At the GFN1-xTB (tight binding) level, GeSi3Sn2 (P3m1, #156) shows an average volume per atom of 25.7 A^3/atom.
According to DFT-HSE06, ordered CdS0.25Se0.75 (Pm, #6) has an average volume per atom of 28.1 A^3/atom.
According to PET-OMAD-S (machine-learned potential), Ni3Sn-type MoRh3 has an average volume per atom of 13.8 A^3/atom. Measurements on it find a volume of 14.02 Å³/atom (diffraction).
According to DFT-PBEsol, RuTi (R-3m, #166) has a bulk modulus B_0 of 234 GPa.
At the PBEsol+DMFT level, Au2MoZr3 (P4/mmm, #123) (with the lattice vectors of Zr3MoRh2) shows a calculated VBM–CBM gap of 0.00 eV.
According to DFT-PBEsol, NaSeTeY (I2_12_12_1, #24) ((001) in-plane biaxial strain of +0.8%) has a min. optical phonon freq. at Γ (imag. as negative) of 49.10 cm⁻¹, an orientationally averaged electronic relative permittivity ε_r,∞ of 6.330 and a zero-frequency electronic refractive index (directional average) of 2.516.
At the PBEsol+DMFT level, CoNi4Ru3 (P4/mmm, #123) shows a maximum PM-phase persistent d-shell moment of 1.116 μB, a largest instantaneous d-electron local moment of 1.679 μB and a mass enhancement m*/m of 2.013.
At the DFT-HSE06 level, Sc2Si (P6_3/mmc, #194) shows a min. optical phonon freq. at Γ (imag. as negative) of 151.9 cm⁻¹.
At the DFT-PBEsol level, AsLa2Se (P4/mmm, #123) shows a θ_D from the mean sound velocity of 278.4 K.
At the SCAN level, HfMnPdRh (F-43m) shows a calculated VBM–CBM gap of 0.00 eV.
According to DFT-PBEsol, AsLa2N (P4/mmm, #123) has a DOS near E_F (about ±0.2 eV) of 0.171 states/eV per atom and a Fermi velocity averaged over the Fermi surface of 2.627 10⁵ m/s.
According to DFT-PBEsol, AgAuBa2Sb2 (Pc, #7) (+1% strain along the [100] axis, no transverse cell relaxation) has a calculated VBM–CBM gap of 0.00 eV.
At the DFT-r2SCAN level, Hf2ZrPbO8 (I-4) shows a static dielectric constant ε_0 of 95.5.
At the DFT (LDA) level, Pt2S6SeSn2Te (Cm, #8) shows a calculated VBM–CBM gap of 0.62 eV.
According to DFT-PBEsol, Al2Ge2O7 (C2/m, #12) has a bulk modulus B_0 of 170 GPa.
At the PBEsol+SOC level, FeNi5 (P2/m) shows a net magnetization of 0.99 Bohr magnetons per atom.
At the DFT-PBEsol level, C4GeSi3Ta2 (I-4m2, #119) shows an average volume per atom of 13.5 A^3/atom.
At the DFT-r2SCAN level, Ca3Cd2P4 (C2/m, #12) shows a formation energy per atom of -0.92 eV per atom.
At the DFT-HSE06 level, wurtzite BP (P63mc) (+0.75% biaxial strain in the (11-20) plane) shows a calculated VBM–CBM gap of 1.67 eV. In experiments on unstrained BP (zinc blende, F-43m), the band gap is 2.0 eV.
At the PET-OMat-S (machine-learned potential) level, Al2As4Sr3 (C2/c, #15) ((100) in-plane biaxial strain of -0.75%) shows an average volume per atom of 27.2 A^3/atom.
At the DFT (LDA) level, S5Sn3Te (P31m, #157) shows a formation energy per atom of -0.44 eV per atom.
At the DFT-r2SCAN level, O3PbTi (P2_1/m, #11) shows a calculated VBM–CBM gap of 3.39 eV.
At the DFT-r2SCAN level, In5PtZr (P4/mmm, #123) shows a DOS near E_F (about ±0.2 eV) of 0.410 states/eV per atom.
According to MS2, CsLi2O4V (I-42m, #121) (remark: doubtful) has a harmonic mean of the directional hole effective masses of 1.414 mₑ.
According to DFT-r2SCAN, AgLuSn (P6_3mc, #186) (with the lattice vectors of ScAgSn) has a DOS near E_F (about ±0.2 eV) of 0.140 states/eV per atom, a direction-averaged Drude plasma frequency of 2.345 eV, a bare in-plane plasma frequency ω_p,ab of 2.648 eV, a direction-averaged ρλ of 57.14 10⁻¹⁶ Ω m², an ab-plane ρ × λ of 46.18 10⁻¹⁶ Ω m² and a bulk resistivity × MFP, c direction of 108.9 10⁻¹⁶ Ω m².
At the HSE12 level, NaPPtS4 (I4/mcm, #140) shows a harmonic mean of the directional hole effective masses of 1.348 mₑ.
At the DFT-PBEsol level, O2SSc2 (P-3m1, #164) shows a bulk modulus B_0 of 149 GPa.
At the DFT-PBEsol level, In2N4ZnZr (Pm, #6) (remark: without LO-TO splitting) shows an ω_max(Γ) of 654 cm⁻¹.
At the PET-OMAD-S (machine-learned potential) level, BIn4NP4 (R3m, #160) (with the lattice vectors of Ga4BNP4) (remark: without LO-TO splitting) shows an ω_max(Γ) of 829 cm⁻¹.
At the DFT-r2SCAN level, Mg6NZn2 (P4/mmm, #123) shows a DOS near E_F (about ±0.2 eV) of 0.270 states/eV per atom.
At the r2SCAN+rVV10 level, AgAlO4Zn2 (I-42m, #121) shows a conduction-band effective mass of 0.26 mₑ.
According to MS-PBEl, BSi (R3m, #160) has a DOS near E_F (about ±0.2 eV) of 0.245 states/eV per atom and a Fermi velocity averaged over the Fermi surface of 13.58 10⁵ m/s.